With HSE, we obtain for Mn4FePtPd4 (space group P4mm) (on the lattice of Mn4FePtNi4) a calculated energy gap of 0.00 eV.

Calculations on PtSSe3Sn (space group #156) (+0.75% shear strain between [0001] and [11-20]) with r2SCAN+D3(BJ) yield an average nearest-neighbor distance ⟨dNN⟩ of 2.571 Å, a d_min(Pt–first shell) of 2.442 Å and a d_max from Pt to its first coordination shell of 2.501 Å.

With LDA, we obtain for MoNb3Ru2 (space group #123) (remark: doubtful: the k-mesh, or the interpolation on it, may be too coarse) a density of states within about 0.2 eV of the Fermi energy of 0.783 states/eV per atom.

With LDA, we obtain for TaMn2Ga (space group P4/mmm) (+1.2% biaxial strain in the (001) plane) a density of states within about 0.2 eV of the Fermi energy of 0.778 states/eV per atom, a mean Fermi speed of 2.372 10⁵ m/s, a spin polarization near the Fermi level of -66.08 %, a maximum site-projected spin moment of 1.002 μ_B, a magnetocrystalline anisotropy energy (positive for an easy axis) of 0.232 meV/atom and a uniaxial magnetocrystalline anisotropy constant Ku (positive for easy axis) of 2.902 MJ/m³.

Calculations on CoMnNi2Pd2 (space group #10) with GGA-PBEsol yield a density of 10.01 g/cm3, an average nearest-neighbor distance ⟨dNN⟩ of 2.523 Å, an a-axis lattice constant of 4.399 Å, a b-axis length of 2.651 Å, a c of 6.327 Å and an angle between the a and c axes of the conventional cell of 93.14 deg.

With SevenNet-l3i5 (machine-learned potential), we obtain for O8Zn2Zr3 (space group #12) (remark: without LO-TO splitting) a highest-frequency Γ mode without LO–TO splitting of 635 cm^-1.

With GGA-PBEsol, we obtain for Al3As3Ga3PSb2 (space group #8) (+3% uniaxial strain along [100]) an electron effective mass m* of 0.22 mₑ.

With r²SCAN, we obtain for Cd4SSe2Te (space group #123) a density of 6.710 g/cm3, an average nearest-neighbor distance ⟨dNN⟩ of 2.744 Å, an a-axis lattice constant of 4.073 Å, a c of 11.45 Å and an average distance from the Cd site to its 6 nearest neighbors of 2.874 Å.

With GGA-PBEsol, we obtain for Co3IrMoNi3 (space group #115) an average volume per atom of 11.3 Å³ per atom.

With GGA-PBEsol, we obtain for AlIn5P3Sb3 (space group #38) an average volume per atom of 23.5 Å³ per atom.

Experimentally, Fe (Fm-3m) has a volume of 11.58 Å³/atom (diffraction). Calculations on fcc iron with MS2 (remark: doubtful: the cell isn't fully relaxed) yield an average volume per atom of 11.0 Å³ per atom.

With LDA, we obtain for CdHg3S4 (space group #160) (remark: doubtful: it includes the strain energy of another functional's geometry) a ΔEf of -0.33 eV atom⁻¹.